w-InN by MS2 -> volume per atom 15.6 Å^3/atom [experiment: volume = 15.39 Å³/atom (diffraction)]
Nb [Im-3m] by rVV10 -> volume per atom 18.6 Å^3/atom [experiment: volume = 17.98 Å³/atom (diffraction)]